Compound & Symmetry & Functional & Result & lab value \\
\hline
Zr$_{4}$C$_{3}$O & Pm$\bar{3}$m & DFT-r2SCAN & D$_{calc}$ 6.78 g/cm³; formation energy ΔE$_{cp}$ relative to the most competing phases 42 meV atom⁻¹; cohesive energy 7.55 eV/atom; N(E$_{F}$) 0.24 per eV per atom & - \\
2H β-GaSe & - & r²SCAN+rVV10 & mean atomic volume 24 A^3/atom & volume 24.13 Å³/atom (diffraction) \\
FeGeSe$_{2}$ & Pmn2$_{1}$ & DFT-HSE06 & calculated smallest valence-to-conduction band separation at the same k-point 1.37 eV & - \\
In$_{6}$PbTe$_{2}$ & I4mm & r²SCAN, for the best-conducting or the mean polarisation & lowest plasmon energy (best-conducting or mean polarization) 12.27 eV & - \\